DFT results

1. Cd2HgSe3 [P3m1]: DFT-PBE cell volume per atom 30.2 Å³/atom
2. 2H Cu₃Al martensite: EAM (force field) cell volume per atom 12.4 Å³/atom
3. orthorhombic Sr2Si [Pnma]: DFT-PBE cell volume per atom 33.5 Å³/atom; vs measured: volume 33.35 Å³/atom (diffraction)
4. MgCdZn₂O₄ [Cm]: MACE-MPA-0 (machine-learned potential) cell volume per atom 13.4 Å³/atom
5. Ruddlesden-Popper Ba₂SnO₄: rigid-ion Morse (force field) cell volume per atom 16.4 Å³/atom; vs measured: volume 16.17 Å³/atom (diffraction)
6. CsMgF₃ [Pm3̄m]: PET-MAD-S 1.6 (machine-learned potential) cell volume per atom 14.7 Å³/atom
7. B₂O₃ [R3̄c]: r²SCAN+rVV10 cell volume per atom 9.6 Å³/atom; vs measured: B2O3 (P3121): volume 9.05 Å³/atom (diffraction)
8. In2Ga6P6AsSb [Cm]: MACE-MPA-0 (machine-learned potential) cell volume per atom 23.7 Å³/atom
9. Sn₂HfGe₃Si₂O₁₆ [Pmm2]: MACE-MPA-0 (machine-learned potential) cell volume per atom 10.3 Å³/atom
10. TiAu₄ [I4/m]: EAM (force field) cell volume per atom 17.4 Å³/atom
11. ZnCd3Te4 [P-43m]: PET-MAD-S 1.6 (machine-learned potential) cell volume per atom 33.4 Å³/atom
12. ZrHf₅C₂N₄ [C2/m]: PET-MAD-S 1.6 (machine-learned potential) cell volume per atom 12.0 Å³/atom